Simulation summary

1. antifluorite magnesium plumbide: PET-OMATPES (a learned potential that was trained on r²SCAN), at its own relaxed structure and not DFT's ΔH$_{f}$ -0.17 eV/atom [measured: formation enthalpy = -12.6 kcal/mol]
2. FeAl (iron monoaluminide) (#221): r²SCAN+D4 ΔH$_{f}$ -0.21 eV/atom [measured: formation enthalpy = -50 kJ/mol, or -0.26 eV/atom (B2)]
3. C40 niobium disilicide: BEEF-vdW, with its ensemble's spread ΔH$_{f}$ -0.54 eV/atom [measured: formation enthalpy = -138.1 kJ/mol, or -0.4771 eV/atom (hexagonal, 298 K)]
4. B33 HfPt (#63): optB86b-vdW ΔH$_{f}$ -1.14 eV/atom [measured: formation enthalpy = -226 kJ/mol, or -1.171 eV/atom (experimental value quoted from Gachon et al.)]